DFT results

indium gallium aluminum nitride (InGa3Al2N6) in P3m1, trigonal (+2.4% (0001) biaxial strain) was studied in rSCAN, where its calculated energy gap equals 1.3 eV.
Within HSE06@PBE, ordered In0.2Al0.8P0.5Sb0.5 in Cm, monoclinic (uniaxial [010] strain of +3%) is found to have a calculated energy gap of 1.2 eV.
Within DFT (LDA), Ge2In2STe4 in Cm, monoclinic (under an applied pressure of 2 GPa) is found to have a calculated energy gap of 0.0 eV.
Experiment gives WSeS (P3m1) an optical gap of 1.9 eV (film, 1 layer, 0 K, photoluminescence). Within GFN1-xTB (tight binding), WSeS in P-3m1, trigonal (uniaxial [1-100] strain of +1.2%) is found to have a calculated energy gap of 1.1 eV.
Experimentally, unstrained CdInGaS4 (phase not stated) has a band gap of 2.58 eV (single crystal, 20 K, indirect, optical absorption edge). Within PBEsol+D3(BJ), cadmium indium gallium sulfide (CdInGaS4) in P222, orthorhombic (with the lattice vectors of CdInGaSe4) is found to have a calculated energy gap of 1.3 eV.
Ni4GeSi3 in Pm (+1.5% uniaxial strain along [001]) was studied in DFT-PBEsol, where its calculated energy gap equals 0.0 eV.
Ge2BiGaTe5 in P3m1, trigonal was studied in DFT-HSE06, where its calculated energy gap equals 0.0 eV.
BaSrHfZrO6 in F-43m (+2% biaxial strain in the (001) plane, other dimensions held) was studied in DFT-r2SCAN, where its calculated energy gap equals 3.8 eV.
Within HSE06@PBE, ordered AlIn0.5Ga0.5S3 in R3, rhombohedral is found to have a calculated energy gap of 2.8 eV.
ordered WS0.5Se0.75Te0.75 in P3m1, trigonal was studied in DFT-HSE06, where its calculated energy gap equals 0.3 eV.
When unstrained ZnS (phase not stated) is measured, the band gap is 3.54 eV (298 K). Within DFT-PBEsol, ZnS in P3m1 (+2.4% uniaxial strain along [1-100], other dimensions held) is found to have a calculated energy gap of 2.0 eV.
Within DFT-HSE06, a sheet of GeSb2Te4 (+1% uniaxial strain along a shortest lattice vector) (remark: doubtful: the step to a band edge, which was taken from another method's bands, may not hold here) is found to have a calculated energy gap of 0.5 eV.
CuPt-ordered Ga0.5Al0.5As (under an applied pressure of 1 GPa) was studied in DFT-PBEsol, where its calculated energy gap equals 0.9 eV.
In the lab, NbRe (phase not stated) shows a band gap of 0 eV (a metal, no gap). the Nb-Re compound NbRe in Cmmm, orthorhombic was studied in DFT-r2SCAN, where its calculated energy gap equals 0.0 eV.
Experiment gives Mg0.5Zn0.5O (alloy, P63mc) a band gap of 4.5 eV (film). ordered Mg0.5Zn0.5O in P3m1, trigonal was studied in mBJ, where its calculated energy gap equals 3.2 eV.
Within HSE06@PBE, YInAlGaO6 in R3, rhombohedral (+1% (0001) biaxial strain) is found to have a calculated energy gap of 4.3 eV.
Within revPBE, SbGaP2 in P-4m2, tetragonal is found to have a calculated energy gap of 0.0 eV.
scandium indium aluminum nitride (ScInAlN3) in Cm, monoclinic (-3.6% (001) biaxial strain) was studied in RPBE, where its calculated energy gap equals 2.1 eV.
the Co-Ni compound CoNi in P4/mmm, tetragonal was studied in DFT (LDA), where its calculated energy gap equals 0.0 eV.
Within r2SCAN+rVV10, MoSeTe in R3m, rhombohedral is found to have a calculated energy gap of 0.6 eV.
Within DFT-PBEsol, ordered Mg0.75Zn0.25O in P2/m, monoclinic is found to have a calculated energy gap of 2.6 eV.
Nb2Ti3N5 in I4/mmm (+1% uniaxial strain along [100]) was studied in DFT-PBEsol, where its calculated energy gap equals 0.0 eV.
ordered BiSbS1.5Te1.5 in Cm, monoclinic was studied in DFT (LDA) (remark: doubtful: the gap is so narrow that the bands may be crossed or inverted), where its calculated energy gap equals 0.1 eV.
Within DFT-PBEsol, Cu2Co2AsSb in P4mm (-0.75% uniaxial strain along [110]) is found to have a calculated energy gap of 0.0 eV.
Experiment gives Cd0.25Zn0.75S (alloy, P63mc) a band gap of 3.2 eV (film, optical absorption). ordered Cd0.25Zn0.75S in P-43m, cubic was studied in r2SCAN0, where its calculated energy gap equals 4.0 eV.
Within DFT-r2SCAN, TiSiO4 in P-3m1, trigonal is found to have a calculated energy gap of 3.8 eV.
Li2SrSiO4 in P3_121, trigonal (under an applied pressure of 10 GPa) was studied in HSE06@PBE, where its calculated energy gap equals 6.8 eV.
Within DFT-r2SCAN, the Rh-Co-Cu-Ni compound RhCoCuNi in Pmm2, orthorhombic (Pmm2-type order, 50% pairs of dissimilar atoms) is found to have a calculated energy gap of 0.0 eV.
Within SCAN, CSi3 in P2_1/m, monoclinic is found to have a calculated energy gap of 0.0 eV.
Measurements on unstrained GaS (P63/mmc) find a band gap of 2.5 eV. beta-GaS in P63/mmc (-2.25% biaxial strain in the (0001) plane) was studied in GW (G0W0@PBE), where its calculated energy gap equals 2.5 eV.
Experimentally, GaAlO3 (alloy, R-3c) has a band gap of 6.45 eV (film, XPS energy-loss onset). β-GaAlO3 in C2/m (+2.4% biaxial strain in the (010) plane) was studied in HSE06@PBE, where its calculated energy gap equals 4.4 eV.
Within DFT-HSE06, HgCd3S2Se2 in P3m1 (+1% biaxial strain in the (0001) plane) is found to have a calculated energy gap of 0.9 eV.